compound  symmetry  case  experimental value  method  remark  result
rhombohedral Bi₂Se₂Te  R3m  nanosheet, 2L  -  r2SCAN+rVV10  doubtful  electron affinity 4.48 eV
wurtz-stannite ZnCu₂SiS₄  -  substitutional Cd impurity at the Zn site, 1/4 substitution  -  DFT-PBEsol  -  substitution energy 0.40 eV
Sr2RhAuN  P4/mmm  -  -  DFT-HSE06  -  DOS near EF (about ±0.4 eV) 0.330 states/eV per atom
orthorhombic ordered Si₀.₅Sn₀.₅  Pnnm  (110) surface, d_slab = 9.8 Å, hydrogen termination  -  DFT-HSE06  -  slab thickness between the outermost non-H nuclei 9.801 angstrom; d_min (non-H atoms only) 2.336 angstrom
hexagonal CuAgSr  P6̄m2  (112̄0) surface, thickness t = 11.2 Å  -  DFT-PBEsol  -  workfunction 3.20 eV
orthorhombic ZnCu₂Au  Pmm2  substitutional Ga impurity at the Zn site, 1/8 substitution  -  DFT-PBEsol  -  DOS near EF (about ±0.4 eV) 0.292 states/eV per atom
SrCr2As2  I4/mmm  -  ordered moment = 1.9 μB (for Cr, give or take 0.1, at 12 K, by neutron diffraction, on a polycrystal)  DFT-r2SCAN  not the ground state  DOS near EF (about ±0.4 eV) 0.545 states/eV per atom; near-EF spin polarization -19.64 %; highest spin moment of any atom 2.725 μ_B
CsTlCu2Cl4  I222  (010) surface, 4.0 Å film  -  DFT-r2SCAN  -  IP 5.54 eV
rhombohedral Mo₂Ta₅  R3̄m  (0001) surface, thickness t = 19.5 Å  -  r2SCAN+SOC  -  workfunction 3.63 eV
V8Zn  I4/mmm  neutral B interstitial, 27-atom cell  -  DFT-r2SCAN  -  DOS near EF (about ±0.4 eV) 1.117 states/eV per atom
Hf6CN2  P-31m  neutral H interstitial, 27-atom cell, from the pure elements  -  DFT-HSE06  doubtful: it includes the strain energy of another functional's geometry  formation enthalpy -1.16 eV
Sc6Te4S  C2/m  -  -  PET-OMat-S (machine-learned potential)  -  formation energy per atom -1.10 eV per atom